Computed values

| compound | space group | case | method | remark | result | experimental value |
|---|---|---|---|---|---|---|
| Pt8 V1 | I4/mmm, tetragonal | - | MEAM (force field) | without LO-TO splitting | highest optical phonon frequency at Γ 242 cm-1 | - |
| A15 V$_{3}$As | - | vanadium-site zirconium, substitution level 1/24 | PET-OMat-S (machine-learned potential) | - | substitutional energy 1.0 eV | - |
| Se1 Te2 | R3m, rhombohedral | - | r²SCAN+D3(BJ) | - | V/N 31 Å³ per atom | - |
| Mg4Pd2GaAl | P-6m2 | - | PBEsol | - | E$_{f}$ -0.5 eV atom⁻¹ | - |
| Al5 Ni2 Ti1 | - | (100) surface slab, about 8 Å thick, orientation given in the ordered crystal's axes, with platinum in place of the outermost aluminum | PBEsol | - | work function Φ 4.8 eV | - |
| Co1 Fe2 Pt3 | P4/mmm, tetragonal | - | optB86b-vdW | - | D(E) averaged from about 0.4 eV below to about 0.4 eV above E$_{F}$ 0.951 states/eV per atom; spin polarization near E$_{F}$ -39.30 %; maximum site-projected spin moment 2.790 μ_B | - |
| iron hemiboride (Fe$_{2}$B) | I4/mcm, tetragonal | iron-site copper, substitution level 1/16 | HSE06 | - | D(E) averaged from about 0.4 eV below to about 0.4 eV above E$_{F}$ 0.291 states/eV per atom; spin polarization near E$_{F}$ -15.79 %; total spin moment per cell 39.65 μ_B; maximum site-projected spin moment 2.978 μ_B | - |
| Au1 Bi8 Ni3 | R-3, rhombohedral | (0001) facet, d$_{slab}$ = 3.7 Å | HISS | - | calculated band gap 0.0 eV | - |
| Pt3 S3 Se5 V1 | Cm, monoclinic | two-dimensional structure, 2-layer stack | r2SCAN | - | maximum site-projected spin moment 1.273 μ_B | - |
| Bi1 Ni1 Sn1 | - | (11-20) surface slab, about 8 Å thick, orientation given in the ordered crystal's axes, with antimony in place of the outermost tin | PBEsol | - | work function Φ 4.3 eV | - |
| Al1 Ca6 Zn1 | I4/mmm, tetragonal | (100) facet, d$_{slab}$ = 5.3 Å | r2SCAN | - | average nearest-neighbor distance 3.254 Å; film thickness measured between the outermost atomic centers 2.708 Å; min. internuclear distance 3.046 Å | - |
| AsSe2 | C2/m | sheet, 1 layer | r²SCAN+rVV10 | - | cleaving energy 0.3 J/m² | - |
| Nb6 Pd1 Ta5 | Immm, orthorhombic | - | SG4 | - | D(E) averaged from about 0.4 eV below to about 0.4 eV above E$_{F}$ 1.039 states/eV per atom | - |
| Ga4 Pd1 Rh2 Y1 | R-3m, rhombohedral | - | HSE06 | - | D(E) averaged from about 0.4 eV below to about 0.4 eV above E$_{F}$ 0.332 states/eV per atom | - |
| Al2 Co1 Hf1 | P4/mmm, tetragonal | hafnium-site tantalum, substitution level 1/8 | PBEsol+DMFT | - | largest screened d-shell local moment in the paramagnetic phase 0.315 μ_B; largest instantaneous d-shell moment m$_{inst}$ 1.351 μ_B | - |
| potassium sulfhydrate (KHS) | Cmcm, orthorhombic | (100) facet, d$_{slab}$ = 4.6 Å | WC | - | electron affinity 1.4 eV | - |
| Ca2Au4Zn3Sn | P-4m2 | - | HSE06 | - | D(E) averaged from about 0.4 eV below to about 0.4 eV above E$_{F}$ 0.316 states/eV per atom | - |
| C4 Hf1 Si2 Ta1 | P3m1, trigonal | (11-20) facet, d$_{slab}$ = 8.1 Å | HSE06 | - | calculated band gap 0.0 eV | - |
| As2 Ga7 Sb5 | I-4m2, tetragonal | neutral gallium-site vacancy (site 3 of 4), 28 atoms per supercell, pure elements as reference | PET-OMat-S (machine-learned potential) | - | E$_{f}$ 2.3 eV | - |
| calcium monoaluminate (CaAl$_{2}$O$_{4}$) | P2$_{1}$/m, monoclinic | - | PBEsol | - | V/N 10 Å³ per atom | CaAl2O4 (P21/c): volume 12.73 Å³/atom (diffraction) |
| Fe1 Ni4 Pd6 Ru1 | C2/m, monoclinic | - | PBEsol+DMFT | - | largest screened d-shell local moment in the paramagnetic phase 2.994 μ_B; largest instantaneous d-shell moment m$_{inst}$ 3.101 μ_B | - |
| Zr3CN2 | P-6m2 | F substituting for N (site 1 of 2), 1 in 12 | HSE06 | doubtful: the average over energy may be far from the value at the Fermi level itself, and can even change the other way | D(E) averaged from about 0.4 eV below to about 0.4 eV above E$_{F}$ 0.215 states/eV per atom | - |
| MgLaZn2In | I-4m2 | neutral Mg-on-Zn antisite, 25-atom cell, from the pure elements | LDA | doubtful: it includes the strain energy of another functional's geometry | E$_{f}$ 0.5 eV | - |
| orthorhombic diantimony triselenide | Pnma, orthorhombic | two-dimensional structure, layer number N = 1 | rev-vdW-DF2 | - | average nearest-neighbor distance 2.726 Å; z$_{max}$ − z$_{min}$ of the atomic positions 6.254 Å; unit-cell parameter a 4.012 Å; unit cell dimension b 9.838 Å | - |